Simulation summary

Within HSE06+D3, anglesite (PbSO4) (Pnma) (remark: D3 may have made this false) is found to have a computed Eg^dir of 5.79 eV.
Within HSEsol, InF₃ (R3̄c) is found to have a computed Eg^dir of 6.37 eV. Measurements on it find a band gap of 8.2 eV.
Pt₂Tm (Fd3̄m) was studied in revPBE+D3, where its volume equals 17.8 Å³ per atom. Experimentally, it has a volume of 17.97 Å³/atom (diffraction).
Within DFT (PBE), empressite (AgTe) is found to have a lattice parameter a of 20.195 Å, a unit-cell parameter b of 8.970 Å and a c lattice constant of 4.827 Å. In the lab, it shows a = 20.1, b = 8.882, c = 4.614 Å (diffraction, on the paper's own axes).
sphene (TiCaSiO₅) (C2/c) was studied in RPBE, where its computed band gap equals 2.91 eV.
NaAsS₂ (P2₁/c) was studied in AM05, where its computed band gap equals 1.37 eV. As measured, it has a band gap of 2.23 eV.
CaC2-type KO₂ was studied in BLYP, where its lattice parameter a equals 4.014 Å and its c lattice constant equals 6.832 Å. In the lab, it shows a = 5.72 Å (C11a type, tetragonal, face-centred tetragonal cell setting).
Within r2SCAN meta-GGA, Ti₃Na₂O₇ (P2₁/m) (remark: the highest of several in any direction) is found to have a νLO(Γ) of 953 cm⁻¹.